Computed values

Compound  Symmetry  Case  Method  Remark  Result  experiment
In3As2Sb  Cmc21, orthorhombic  -  HISS+SOC  -  computed minimum direct energy gap 0.248 eV  -
CsGeTaS5  P-1  -  PET-MAD-S 1.6 (machine-learned potential)  -  E_f -1.06 eV per atom  -
RhNbZr2  P4/mmm, tetragonal  -  PET-OMAD-S (machine-learned potential)  -  E_f -0.39 eV per atom  -
Ag2ThBa2Se5(100) surface  C2/m, monoclinic  12.7 Å thick film  r2SCAN+D3(BJ)  -  specific surface energy 0.62 J m⁻²  -
monoclinic tantalum(IV) telluride  C2/m, monoclinic  Ta-site Hf (site 1 of 2), 1 out of 9  rev-vdW-DF2  -  average DOS within approximately ±0.4 eV of the Fermi level 0.464 states/eV per atom  -
Al3Pt4La2Si  P-4m2, tetragonal  Pt-site Pd (site 1 of 3), 1 out of 16  r2SCAN+rVV10  -  substitutional energy 0.50 eV  -
CsCl-type RhSm  -  -  hybrid DFT (HSE06)  -  atomic volume 21.8 Å³/atom  volume = 20.82 Å³/atom (diffraction)
Ag4RhSc5(101) surface  P4/mmm, tetragonal  13.0 Å thick film  optB88-vdW  -  average DOS within approximately ±0.2 eV of the Fermi level 0.966 states/eV per atom  -
alpha-quartz SiO2  P3221  Ir substituting for Si, 1 in 9  DFT-PBEsol  doubtful  computed width of the largest electronic gap close to EF 1.815 eV  undoped SiO2 (quartz, P3121): band gap = 9.0 eV (approximate)
CuNiBa6  P-31c, trigonal  Ni-site Au, 1 out of 4  TM  doubtful: it includes the strain energy of another functional's geometry  substitutional energy -1.57 eV  -
zircon-type bismuth vanadium tetraoxide  -  Bi-site Ni, 1 out of 8  r2SCAN+rVV10  -  total magnetization of the cell 3 μB; highest spin moment of any atom 1.937 μB  -
CoIrTiSi  F-43m, cubic  Si-site Ge, 1 out of 8  r2SCANh  not the ground state  computed width of the largest electronic gap close to EF 0.904 eV; computed HOMO-LUMO gap 0.904 eV; total magnetization of the cell 16 μB; highest spin moment of any atom 1.760 μB  -